DFT results

DFT-PBEsol gives CuGaO2 (space group R3m, rhombohedral) (+1% uniaxial deformation along [1-100]) a density of states within about 0.2 eV of the Fermi level of 0.353 states/eV per atom, a mean Fermi velocity of 1.798 10⁵ m/s, an energy relative to the unstrained cell of 0.160 meV/atom and a uniaxial stress, positive in tension of 0.685 GPa.
DFT-PBEsol gives WN (space group P6_3/mmc, hexagonal) a formation energy of -0.4 eV/atom. Experimentally, WN (δ, WC-type, P-6m2) has a formation enthalpy of -24.5 kJ/mol (298 K).
DFT-PBEsol predicts that Ge7C (space group P3m1, trigonal) has a volume of 20 Å³/atom.
DFT-PBE predicts that baddeleyite-type NbNO (+3% strain along [001], no Poisson relaxation) has a mean distance to the nearest neighbour of 2.013 Å, a shortest distance from Nb to its first shell of neighbours of 1.994 Å and a longest distance from Nb to its first shell of neighbours of 2.286 Å.
DFT-PBE predicts that D022 TaAl3 (space group I4/mmm, tetragonal) (-1% uniaxial deformation along [001]) (remark: without LO-TO splitting) has a highest zone-center phonon frequency of 349 cm-1.
DFT-PBEsol gives Sc2TaNbO8 (space group Immm, orthorhombic) a hole mass (harmonic mean over directions) of 2.087 m_e.
rSCAN predicts that a 2D sheet of BiSbTe3 has a mean electron effective mass of 0.11 m_e.
DFT-PBEsol predicts that VHI (space group P6_3/mmc, hexagonal) (at a pressure of 2 GPa) has a computed band gap of 0.0 eV.
SevenNet-0 (machine-learned potential) gives SnTi2O6 (space group C2) a formation energy of -2.5 eV/atom.
DFT-PBE gives ReAg (space group Pm-3m, cubic) a density of states within about 0.2 eV of the Fermi level of 0.975 states/eV per atom and a mean Fermi velocity of 4.882 10⁵ m/s.
AM05 predicts that Pt2Co2SiSn3 (space group Pm, monoclinic) has a density of states within about 0.2 eV of the Fermi level of 0.527 states/eV per atom.
EAM (force field) gives FeCoNi2 (space group P-3m1) a volume of 11 Å³/atom.
PBE+U predicts that Li4EuLu3Sn4 (space group P6_3mc, hexagonal) has a largest spin moment on one atom of 6.740 μB.
SCAN predicts that BaYAs (space group I4/mmm) (remark: doubtful: it includes the strain energy of another functional's geometry) has a formation energy of -0.8 eV/atom.
DFT-PBE gives Ga2Al2BP5 (space group R3m, rhombohedral) (-1.5% uniaxial deformation along [11-20]) a mean electron effective mass of 0.23 m_e.
DFT-PBEsol gives Al3PAs2 (space group P3m1) a transverse speed of sound in a polycrystal of 3.554 km/s and an elastic Debye temperature of 420.1 K.
DFT-PBE predicts that InGa3N4 (space group Pm, monoclinic) has a volume of 13 Å³/atom.
rev-vdW-DF2 predicts that HfC (space group P3m1, trigonal) has a density of states within about 0.2 eV of the Fermi level of 0.337 states/eV per atom.
LCBOP (force field) predicts that a 2D sheet of C (under an in-plane biaxial strain of +3.2%) has an energy relative to the unstrained cell of 59.68 meV/atom and a mean in-plane stress, positive in tension of 10.37 N/m.
SevenNet-0 (machine-learned potential) predicts that InAlSb2 (space group P3m1, trigonal) ((0001)-plane biaxial strain: -1.2%) has an energy relative to the unstrained cell of 1.911 meV/atom and a mean in-plane stress, positive in tension of -0.761 GPa.
DFT-PBE gives CuO (space group P4_2/mmc, tetragonal) a volume of 11 Å³/atom. Experiment gives CuO (C2/c) a volume of 10.13 Å³/atom (diffraction).
DFT-PBEsol predicts that Ag2Cu2Al (space group R3m) (+1.2% uniaxial strain along [0001]) has a lattice constant a of 2.774 Å, a lattice constant c of 32.44 Å, a density of 8.519 g/cm³, a mean distance to the nearest neighbour of 2.608 Å, a shortest distance from Al to its first shell of neighbours of 2.551 Å and a longest distance from Al to its first shell of neighbours of 2.786 Å.
HSE06@PBE gives Mg3ZnO4 (space group P4/mmm, tetragonal) (-1.2% uniaxial deformation along [001]) a computed band gap of 4.4 eV.
DFT-PBE predicts that CeAu4Si2 (space group Cmmm, orthorhombic) has a volume of 19 Å³/atom.
DFT-PBEsol predicts that SnPbSi2Ge4 (space group Fmm2, orthorhombic) ((001)-plane biaxial strain: -4.5%) has a volume of 24 Å³/atom.
non-SCC DFTB (tight binding) gives 4H-SiC (space group P63mc) (+0.8% uniaxial strain along [1-100]) a lowest optical phonon at the zone centre (negative if imaginary) of 201.2 cm⁻¹.
DFT-PBE predicts that RhCuAl4 (space group I422, tetragonal) (+1% uniaxial deformation along [110]) has a density of states within about 0.2 eV of the Fermi level of 0.404 states/eV per atom, an energy relative to the unstrained cell of 0.618 meV/atom and a uniaxial stress, positive in tension of 1.274 GPa.
DFT-PBEsol predicts that YRu3Si2 (space group P6/mmm, hexagonal) ((10-10)-plane biaxial strain: -1.5%) has an energy relative to the unstrained cell of 7.556 meV/atom and a mean in-plane stress, positive in tension of -5.246 GPa.
SevenNet-l3i5 (machine-learned potential) gives SnGeTiSiO8 (space group Imm2) a shear modulus (Hill average) of 115.2 GPa, a Young's modulus (Hill average) of 293.0 GPa, a Poisson's ratio (Hill average) of 0.272, a longitudinal speed of sound in a polycrystal of 8.281 km/s, a transverse speed of sound in a polycrystal of 4.637 km/s and an elastic Debye temperature of 708.3 K.
DFT-PBEsol predicts that TaMnFe4 (space group P6_3mc, hexagonal) has a formation energy of -0.1 eV/atom.
AM05 gives Cs2LiGaCl6 (space group Fm-3m) (remark: doubtful) a hole mass (harmonic mean over directions) of 1.359 m_e.
DFT-PBEsol predicts that C3Si5 (space group R3m, rhombohedral) has a volume of 12 Å³/atom.